Simulation summary

With hybrid DFT (HSE06), we obtain for Ti3Si (I4/mmm) a mean density of states in a window of roughly ±0.2 eV centred on EF of 0.581 states/eV per atom and a Fermi-surface average of vF of 3.656 10⁵ m/s. Calculations on BaSnF6 (R-3m) with hybrid DFT (HSE06) yield a volume of 15.4 Å3/atom. With DFT-PBEsol, we obtain for HfTa3Nb4 (P4/mmm) a volume of 18.0 Å3/atom. Calculations on GaNbO4 (C2/m) with DFT-PBEsol yield a computed energy band gap of 3.58 eV. Calculations on YNi2GeP (I4mm) with PET-OMat-S (machine-learned potential) yield a G_Hill of 60.92 GPa, a Hill Young's modulus EH of 157.6 GPa, a stiffness matrix element C11 of 209.4 GPa, a stiffness matrix element C12 of 59.67 GPa, a stiffness matrix element C13 of 103.2 GPa and a stiffness matrix element C33 of 200.4 GPa. With DFT (r2SCAN), we obtain for NaLi2O3 (R32) a me* of 0.69 m_e. Calculations on 2H-Au with DFT (r2SCAN) yield a mean density of states in a window of roughly ±0.2 eV centred on EF of 0.284 states/eV per atom and a Fermi-surface average of vF of 13.40 10⁵ m/s. With DFT-PBEsol, we obtain for TiZn2Si (P4/mmm) (-2% biaxial strain in the (001) plane) (remark: without LO-TO splitting) a highest-frequency Γ mode without LO–TO splitting of 374 cm^-1. Calculations on Nb2V2CN3 (Pm) with HISS (remark: doubtful: the run may have ended in a false, metastable or unconverged electronic or spin state) yield a mean density of states in a window of roughly ±0.2 eV centred on EF of 0.220 states/eV per atom. Calculations on CrSi2 (Fddd) ((001) in-plane biaxial strain of +2%) with hybrid DFT (HSE06) yield a computed minimum direct band gap of 1.094 eV, an elastic strain energy of 9.691 meV/atom and a mean in-plane stress (negative in compression) of 6.433 GPa. As measured, unstrained CrSi2 (P6222) has a smallest direct gap of 0.67 eV (optical absorption). Calculations on Ta4WNb (P4/mmm) with DFT-PBEsol yield an electron-phonon resistivity at 300 K of 13.6 uOhm cm. With DFT (r2SCAN), we obtain for Fe6Co2NiPd3 (C2/m) (remark: doubtful: it relaxed to a cell whose proportions differ from the given one's by over 8%) a mean density of states in a window of roughly ±0.4 eV centred on EF of 0.697 states/eV per atom, a spin polarization P close to the Fermi level of -67.46 %, a highest Gamma-point phonon wavenumber of the calculated cell of 302.6 cm^-1 and a largest single-site spin moment (m_max) of 3.203 μ_B. With DFT (r2SCAN), we obtain for Cd3Zn2Te5 (R3m) (+3% uniaxial strain along [11-20], other dimensions held) a computed minimum direct band gap of 1.075 eV. Experiment gives Zn0.40Cd0.60Te (alloy, F-43m) a band gap of 1.84 eV (film, 4.5 K, exciton photoluminescence plus binding energy). With hybrid DFT (HSE06), we obtain for BaPbSSe (R3m) a ΔEf of -1.42 eV per atom. Calculations on chalcopyrite CuInS2 (I-42d) with DFT (r2SCAN) yield a cell length a of 5.521 Å, a length of lattice vector c of 11.13 Å, a volumetric mass density of 4.746 g/cm^3, a mean NN distance of 2.356 Å, a minimum first-shell distance around S of 2.311 Å and a maximum first-shell S–neighbour separation r_max of 2.491 Å. Experimentally, it has a = 5.523, c = 11.125 Å (single crystal, powder X-ray diffraction) and a density of 4.71 g/cm³ (chalcopyrite). With r2SCAN+D3(BJ), we obtain for AgCu2AsTe4 (I-42m) ((001) biaxial strain, ε∥ = +1.6%, ε⊥ = 0) a mean density of states in a window of roughly ±0.2 eV centred on EF of 0.212 states/eV per atom, an elastic strain energy of 5.176 meV/atom and a mean in-plane stress (negative in compression) of 1.791 GPa. Calculations on TiV2Cu (F-43m) with vdW-DF-C09 yield a mean density of states in a window of roughly ±0.2 eV centred on EF of 1.093 states/eV per atom and a Fermi-surface average of vF of 2.394 10⁵ m/s. Calculations on Pt7Ag (Fm-3m) with PET-OMat-S (machine-learned potential) yield a compression modulus of 224 GPa. Calculations on Ga5N4As (R3m) with hybrid DFT (HSE06) yield a mean density of states in a window of roughly ±0.2 eV centred on EF of 0.042 states/eV per atom. Calculations on SnCd3STe3 (Pm) with N12 yield a volume of 27.4 Å3/atom. With DFT-PBEsol, we obtain for NaAg4I5 (I4/mmm) a stiffness matrix element C33 of 66.08 GPa, a stiffness matrix element C44 of 9.55 GPa, a Poisson's ratio from the Hill-averaged bulk and shear moduli of 0.352, a polycrystalline longitudinal sound velocity of 2.910 km s⁻¹, an aggregate shear-wave velocity VS of 1.390 km s⁻¹ and a θD^el of 153.8 K. With DFT (r2SCAN), we obtain for Co4Ni (Immm) ((100) in-plane biaxial strain of +2.4%) a mean density of states in a window of roughly ±0.2 eV centred on EF of 0.889 states/eV per atom, a spin polarization P close to the Fermi level of -69.20 %, a largest single-site spin moment (m_max) of 2.000 μ_B, an elastic strain energy of 16.45 meV/atom and a mean in-plane stress (negative in compression) of 9.809 GPa. With DFT (r2SCAN), we obtain for VP2 (P6/mmm) a volume of 12.9 Å3/atom. Calculations on MgIrZn2 (P4/mmm) with SevenNet-0 (machine-learned potential) yield a compression modulus of 129 GPa. With hybrid DFT (HSE06), we obtain for Sc3Co2Ga (P4/mmm) (-3.6% [001] uniaxial strain) a computed energy band gap of 0.00 eV. With DFT-PBEsol, we obtain for Sc3In2YN6 (Amm2) a me* of 0.28 m_e. Calculations on GaAl3P3N (Amm2) with BEEF-vdW yield a θD^el of 384.9 K. With SevenNet-0+D3(BJ) (machine-learned potential), we obtain for Mg2Si (Fm-3m) ((111) in-plane biaxial strain of +2%) a lowest zone-center optical phonon frequency (negative if imaginary) of 212.4 cm^-1. With DD-PBE0, we obtain for Ag3VSe4 (P-43m) a computed minimum direct band gap of 1.894 eV. With DFT-PBEsol, we obtain for Ca3SnF2 (Cmcm) ((001) in-plane biaxial strain of -0.8%) (remark: doubtful) an average high-frequency dielectric constant of 10.81 and a mean long-wavelength refractive index of 3.288. Calculations on MoCu2Au2 (P-3m1) (at the lattice parameters of MoPd2Au2) with EAM (force field) yield a lowest zone-center optical phonon frequency (negative if imaginary) of 30.61 cm^-1. With DFT (r2SCAN), we obtain for Ba (Cmcm) a mean density of states in a window of roughly ±0.2 eV centred on EF of 1.200 states/eV per atom and a Fermi-surface average of vF of 3.008 10⁵ m/s.